Computed values

Q: What does EV93 give for Nb3ZrO6 [R-3, rhombohedral]?
A: The hole effective mass (harmonic mean over directions) is 2.787 m_e.

Q: What does DFT (PBEsol) give for WMnPbO6 [P312, trigonal]?
A: The computed E_g is 1.01 eV.

Task: estimate the MVS result for Sn2InAu2 [P63/mmc, hexagonal] (remark: doubtful).
Answer: electronic density of states near the Fermi level (within about 0.2 eV) 0.335 states/eV per atom

Task: estimate the rev-vdW-DF2 result for Hf2TiSiO8 [P2/m] (at 3 GPa) (remark: doubtful).
Answer: average electron effective mass 1.33 m_e

Q: What does DFT (PBEsol) give for a freestanding sheet of ordered Sb2S0.5Se0.5Te2 (-1% uniaxial strain along the shortest lattice vector)?
A: The hole effective mass (harmonic mean over directions) is 0.293 m_e, the strain energy E_s is 0.554 meV atom⁻¹ and the 2D uniaxial stress σ (positive in tension) is -0.591 N/m.

Q: What does evGW0@r2SCAN give for C34H44 [P-1, triclinic]?
A: The computed E_g is 3.51 eV.

Q: What does HSE06 hybrid DFT give for InCu2BTe4 [I-4, tetragonal]?
A: The computed E_g is 1.57 eV.

Q: What does MACE-MPA-0 (machine-learned potential) give for Pb2CoV5 [P-4m2, tetragonal]?
A: The Voigt–Reuss–Hill shear modulus is 35.43 GPa, the E_Hill is 97.09 GPa, the C11 is 184.8 GPa, the C12 is 105.9 GPa, the C13 is 76.46 GPa and the C33 is 234.4 GPa.

Task: estimate the PBEsol+DMFT result for CoIrZr2 [R-3m, rhombohedral] (+2.25% [110]/[001] shear strain).
Answer: largest long-lived d-shell local moment in the paramagnetic state 0.711 μ_B, instantaneous d-shell moment (maximum over sites) 1.524 μ_B and ratio of the quasiparticle effective mass to the band mass 1.695

Q: What does TPSSh give for BTe3O3F15 [P63/m, hexagonal] (biaxially strained by +3% in the (0001) plane, cell otherwise fixed)?
A: The computed E_g (direct) is 5.793 eV.

Q: What does DFT (PBEsol) give for ordered Cd0.875Mg0.125Se0.125Te0.875 [R3m, rhombohedral]?
A: The average electron effective mass is 0.07 m_e.

Q: What does DFT (PBEsol) give for Ga4InP2N2Sb [Cm, monoclinic] (under 7.5 GPa)?
A: The electronic density of states near the Fermi level (within about 0.2 eV) is 0.080 states/eV per atom.

Q: What does r2SCAN+D3(BJ) give for C6H15Cl3CuN2O [Pna21, orthorhombic] (under 1.5 GPa)?
A: The softest optical mode frequency at q = 0 (negative if unstable) is 40.44 cm⁻¹.

Task: estimate the r2SCAN+D3(BJ) result for octafluoronaphthalene (C10F8).
Answer: cell parameter along the b axis 6.087 Å, density 2.085 g cm⁻³, mean NN distance 1.339 Å, cell angle beta (conventional cell) 116.6 deg, minimum first-shell coordination distance d_min of F 1.325 Å and maximum first-shell bond length around fluorine 1.336 Å

Task: estimate the BEEF-vdW result for CoIrRu4 [P3m1, trigonal] (-2.4% axial strain in the [11-20] direction).
Answer: computed E_g 0.00 eV

Task: estimate the MS0 result for HfO3 [Cmcm, orthorhombic] (-1% (010) biaxial strain).
Answer: average electron effective mass 0.90 m_e

Task: estimate the HSE06 hybrid DFT result for Li2CrBr4 [C2/m] (-0.8% biaxial strain in the (010) plane).
Answer: average electron effective mass 1.99 m_e

Task: estimate the PET-OMAD-S (machine-learned potential) result for BiAgNa2S4 [P-42c, tetragonal] (P-4 atomic arrangement with 67% mixed pairs).
Answer: bulk modulus B 31 GPa

Task: estimate the WC result for ordered In0.4Ga0.6As [Imm2, orthorhombic].
Answer: average volume per atom 25.4 Å^3/atom

Q: What does HSE12s give for AlPt2Lu [Fm-3m, cubic]?
A: The computed E_g is 0.00 eV.

Q: What does r2SCAN meta-GGA give for ordered In0.25Ga0.375Al0.375P [P3m1, trigonal]?
A: The hole effective mass (harmonic mean over directions) is 0.354 m_e.

Task: estimate the HSE12 result for RhNiCs2S4 [P2/c, monoclinic] (-3% uniaxial deformation along [010], cell otherwise fixed).
Answer: maximum local spin moment 1.376 μ_B

Q: What does HSE06 hybrid DFT give for AgPt2La3Mg3 [P-62m, hexagonal]?
A: The computed E_g is 0.00 eV.

Task: estimate the DFT-LDA result for Pt3Cr [P63/mmc, hexagonal] (↑↓↑↓ spin order).
Answer: magnetic moment per atom 0.00 μ_B/atom
Experiment gives Pt3Cr (Pm-3m) a net moment of 0.63 μB/atom (from the magnetisation, on an annealed alloy).

Task: estimate the r2SCAN-L result for GaPd3 [Pm-3m, cubic].
Answer: average volume per atom 15.0 Å^3/atom

Task: estimate the HSE06 hybrid DFT result for ordered SnPbS0.5Se1.5 [P3m1, trigonal] (under 1.5 GPa).
Answer: computed E_g 1.13 eV

Q: What does HSE06+D3 give for La2SnI2 [R-3m]?
A: The computed E_g is 0.56 eV.

Q: What does r2SCAN meta-GGA give for Ru6ZrSi5 [Cmmm, orthorhombic]?
A: The E_f is -0.67 eV/atom.

Task: estimate the DFT (PBEsol) result for LaCe2Sn3Bi6 [C2/m] (+3% uniaxial strain along [010]).
Answer: average volume per atom 28.3 Å^3/atom

Task: estimate the GFN1-xTB (tight binding) result for Pt7Cu [Fm-3m].
Answer: average volume per atom 16.8 Å^3/atom
In the lab, it shows a volume of 14.77 Å³/atom (diffraction).

Task: estimate the HSE12+SOC result for Ga2CuRh2MnTi2 [P-4m2, tetragonal].
Answer: computed E_g 0.00 eV

Task: estimate the PET-OMat-S (machine-learned potential) result for Ba2MgAs2 [Cmc21].
Answer: softest optical mode frequency at q = 0 (negative if unstable) 54.97 cm⁻¹